DFT results

CuPt-ordered GaP0.5As0.5 by GFN1-xTB (tight binding) (remark: without LO-TO splitting) -> highest phonon wavenumber at q = 0 (without LO–TO splitting) 304 cm⁻¹
Zn2AgBiO4 in Pmc2_1 by MACE-MPA-0 (machine-learned potential) (remark: without LO-TO splitting) -> highest phonon wavenumber at q = 0 (without LO–TO splitting) 516 cm⁻¹
AlAs, biaxial ε∥ = -2%, (001) plane by PET-OMat-S (machine-learned potential) (remark: without LO-TO splitting) -> highest phonon wavenumber at q = 0 (without LO–TO splitting) 359 cm⁻¹; vs lab value: unstrained AlAs (zinc blende, F-43m): highest zone-centre phonon 363 cm⁻¹ (Raman)
Mg3CTe in Pm-3m by PBEsol (remark: without LO-TO splitting) -> highest phonon wavenumber at q = 0 (without LO–TO splitting) 519 cm⁻¹
epsilon-FeSi in P213, +1.6% biaxial strain in the (001) plane, other dimensions held by PBEsol (remark: without LO-TO splitting) -> highest phonon wavenumber at q = 0 (without LO–TO splitting) 462 cm⁻¹; vs lab value: unstrained FeSi (cubic B20, P213): highest zone-centre phonon 454 cm⁻¹ (single crystal, 4 K, far-infrared reflectivity)
C in Fd-3m, +3% biaxial strain in the (001) plane, other dimensions held by PBEsol (remark: without LO-TO splitting) -> highest phonon wavenumber at q = 0 (without LO–TO splitting) 1244 cm⁻¹; vs lab value: unstrained C (diamond, Fd-3m): highest zone-centre phonon 1332 cm⁻¹ (single crystal, T2g, Raman)
CsO in Immm, under 4 GPa pressure by LDA (remark: without LO-TO splitting) -> highest phonon wavenumber at q = 0 (without LO–TO splitting) 879 cm⁻¹; vs lab value: CsO (Immm) at ambient pressure: highest zone-centre phonon 742 cm⁻¹ (by Raman scattering)
FeCo2Au4 in R-3m by EAM (force field) (remark: without LO-TO splitting) -> highest phonon wavenumber at q = 0 (without LO–TO splitting) 213 cm⁻¹